Task: estimate the TASK result for the point defect P_Si (next to 4 Si) in GeSi2 (P6_3/mmc) (1/24 substitution).
Answer: theoretical widest gap near the Fermi level 0.359 eV and theoretical gap between filled and empty levels 0.000 eV

Q: What does DD-RSH-CAM give for the point defect Rb_Cs (site 2 of 2) in As2Cl9Cs3 (P-3m1) (1/6 substitution)?
A: The theoretical widest gap near the Fermi level is 4.550 eV and the theoretical gap between filled and empty levels is 4.550 eV.

Q: What does HSE06 give for CdS2Se4Zn5 (P1)?
A: The theoretical widest gap near the Fermi level is 2.477 eV and the theoretical gap between filled and empty levels is 2.477 eV.

Q: What does DD-r2SCANH give for Se substituting for Te in Cd3ZnS3Te (R3m) (1 in 4)?
A: The theoretical widest gap near the Fermi level is 2.016 eV and the theoretical gap between filled and empty levels is 2.016 eV.

Experimentally, AgAlS2 (I-42d) has a band gap of 3.19 eV (the energy of the direct band-edge exciton, at 300 K, by thermoreflectance spectroscopy, on a single crystal).
Task: estimate the HSE06 result for AgAlS2 (silver aluminum disulfide) (P3m1).
Answer: theoretical widest gap near the Fermi level 2.849 eV and theoretical gap between filled and empty levels 2.849 eV

Task: estimate the HSE06 result for In4P2AsSb (Cm).
Answer: theoretical widest gap near the Fermi level 0.410 eV and theoretical gap between filled and empty levels 0.410 eV

Task: estimate the N12 result for the neutral point defect V_Sc (site 1 of 2) in Al2GaN6Sc3 (P-3m1) (supercell of 48 atoms) (remark: doubtful: the moment doesn't fit the electron count, so bands are partly filled on this k-mesh).
Answer: theoretical widest gap near the Fermi level 0.815 eV and theoretical gap between filled and empty levels 0.000 eV

Task: estimate the HSE06 result for the point defect Al_Sn (site 2 of 2) in Si3Sn (P-4m2) (Al doping level: 16.7%).
Answer: theoretical widest gap near the Fermi level 0.211 eV and theoretical gap between filled and empty levels 0.000 eV

Task: estimate the EV93 result for a neutral Zn vacancy (site 3 of 4) in Zn7SSe6 (Imm2) (28-atom cell).
Answer: theoretical widest gap near the Fermi level 1.846 eV and theoretical gap between filled and empty levels 0.000 eV

Task: estimate the HSE06 result for the point defect Nb_Sc in wolframite-type scandium orthotantalate (1/4 substitution).
Answer: theoretical widest gap near the Fermi level 3.561 eV, theoretical gap between filled and empty levels 1.496 eV and net spin moment of the cell 2 μB

Task: estimate the HSE06 result for BaO3Sn2 (C2/c).
Answer: theoretical widest gap near the Fermi level 1.729 eV and theoretical gap between filled and empty levels 1.729 eV

Q: What does HSE06 give for a neutral As vacancy (site 4 of 7) in In3Al4As7 (Cm) (42-atom cell) (remark: doubtful: a missing or small moment may come from starting with too little spin, or none)?
A: The theoretical widest gap near the Fermi level is 0.269 eV and the theoretical gap between filled and empty levels is 0.000 eV.

Task: estimate the r2SCAN+rVV10 result for the point defect Se_O in F5OSn2 (C2/m) (1/4 substitution).
Answer: theoretical widest gap near the Fermi level 2.512 eV and theoretical gap between filled and empty levels 2.512 eV

When ZnS (phase not stated) is measured, the band gap is 3.67 eV (bulk).
Task: estimate the HSE06 result for ZnS (zinc(II) sulfide) (P3m1).
Answer: theoretical widest gap near the Fermi level 3.345 eV and theoretical gap between filled and empty levels 3.345 eV

Q: What does HSE06 give for Pb3SrTe4 (Cmmm)?
A: The theoretical widest gap near the Fermi level is 1.446 eV and the theoretical gap between filled and empty levels is 1.446 eV.

Q: What does RS-DDH give for Al2In3P4Sb (Cm)?
A: The theoretical widest gap near the Fermi level is 0.989 eV and the theoretical gap between filled and empty levels is 0.989 eV.